DFT results

B1 ZrN, ε_biax = -1.5% in the (001) plane by SCAN => atomic volume 11.8 Å^3/atom; vs lab value: unstrained ZrN (Fm-3m): volume 11.99 Å³/atom (diffraction)
FeNaO₂ (space group C2/m), (100)-plane biaxial strain: +2.4%, cell clamped out of plane by r2SCAN meta-GGA => total magnetic moment per atom 0.00 μB per atom; vs lab value: unstrained FeNaO2 (R-3m): saturation moment per atom 1.25 μB (in a saturating field, pulsed-field magnetization to 25 T)
Cu₂Co (space group I4/mmm), ε_biax = +2% in the (110) plane by DFT (PBEsol) => atomic volume 11.2 Å^3/atom
PtRbCsCl₆ (space group F-43m), external pressure of 8 GPa by r2SCAN meta-GGA => average electron effective mass 0.51 m0
WNbSi4 (space group C2/m) by PET-MAD-S 1.6 (machine-learned potential) => GH 158.9 GPa, Hill-averaged Young's modulus 365.9 GPa
BaNiF4 (space group Cmc21) by optB88-vdW => maximum site-projected spin moment 1.689 μ_B; vs lab value: ordered moment 2 μB (for Ni, approximate; moments along b axis)
α-LiGaO2 (space group R-3m), +1.2% uniaxial strain along [11-20] by MACE-MPA-0+D3(BJ) (machine-learned potential) => energy difference ΔE with respect to the unstrained lattice 1.085 meV atom⁻¹, applied uniaxial stress (σ > 0 for tension) 3.261 GPa
Ga₂Se₂Te (space group R-3m), lattice parameters set to Sb₂Se₂Te values by rVV10 => mean nearest-neighbour (NN) spacing 2.796 Å, avg. NN distance at the Ga site (6 neighbors) 2.937 Å